PBE predicts that the calcium iron hydride Ca$_{2}$FeH$_{6}$ (Fm$\bar{3}$m) has a volume of 10 Å³/atom.
In the lab, Sr2Co2O5 (Ima2) shows a volume of 13.36 Å³/atom (diffraction). PBE+U predicts that Sr2Co2O5 (Pbam) has a volume of 13 Å³/atom.
r2SCAN+rVV10 predicts that TlBi$_{2}$O$_{4}$Br (P4/nmm) has a volume of 18 Å³/atom.
In the lab, PdBi (P63/mmc) shows a volume of 22.04 Å³/atom (diffraction). r2SCAN gives PdBi intermetallic (Pm$\bar{3}$m) a volume of 21 Å³/atom.
When BiOF (P4/nmm) is measured, the volume is 14.57 Å³/atom (diffraction). HSE06 gives BiOF (P1) a volume of 21 Å³/atom.
r2SCAN gives breathing pyrochlore CuInCr$_{4}$Se$_{8}$ a volume of 21 Å³/atom.
When Pd5Ga3 (Pbam) is measured, the volume is 14.35 Å³/atom (diffraction). PBE gives Pd5Ga3 (Pbam) a volume of 15 Å³/atom.
HSE06 predicts that TlAl(SO4)2 (P-3m1) has a volume of 15 Å³/atom.
r2SCAN+rVV10 gives the copper titanium sulfide Cu$_{4}$TiS$_{4}$ (P$\bar{4}$3m) a volume of 17 Å³/atom.
r2SCAN predicts that Ca3N2 (P-3m1) has a volume of 17 Å³/atom.
r2SCAN+U gives the manganese scandium titanium oxide MnScTiO$_{4}$ (C2/m) a volume of 12 Å³/atom.
PBE predicts that K2NaFeF6 (Fm-3m) has a volume of 15 Å³/atom.
r2SCAN+rVV10 predicts that the lithium manganese antimonide LiMnSb (P4/nmm) has a volume of 22 Å³/atom.
PBE gives the sodium silver chromium oxide NaAgCrO$_{4}$ (I$\bar{4}$) a volume of 18 Å³/atom.
r2SCAN predicts that Sc2Fe3Co (R-3m) has a volume of 14 Å³/atom.
Experimentally, CaFeO2 (P4/mmm) has a volume of 12.69 Å³/atom (diffraction). r2SCAN+U predicts that distorted infinite-layer CaFeO$_{2}$ has a volume of 13 Å³/atom.
r2SCAN predicts that the potassium gold sulfide KAuS$_{2}$ (Cmcm) has a volume of 31 Å³/atom.
As measured, SrCrO4 (P21/c) has a volume of 14.26 Å³/atom (diffraction). PBE gives scheelite-type SrCrO$_{4}$ a volume of 14 Å³/atom.
Experiment gives CuBr (F-43m) a volume of 23.03 Å³/atom (diffraction). r2SCAN+D4 gives SC16 CuBr a volume of 20 Å³/atom.
In the lab, ThCl4 (I41/amd) shows a volume of 26.98 Å³/atom (diffraction). r2SCAN+rVV10 gives β-ThCl$_{4}$ (no spin) a volume of 27 Å³/atom.
r2SCAN+rVV10 gives the potassium copper scandium selenide KCuSc$_{2}$Se$_{4}$ (Cmcm) a volume of 23 Å³/atom.
r2SCAN gives Mg$_{2}$SiS$_{4}$ (I$\bar{4}$2m) a volume of 23 Å³/atom.
PBE gives La$_{2}$GeBr$_{2}$ (P$\bar{3}$m1) a volume of 37 Å³/atom.
PBE gives the beryllium vanadium nitride Be$_{3}$VN$_{3}$ (P$\bar{6}$m2) a volume of 7 Å³/atom.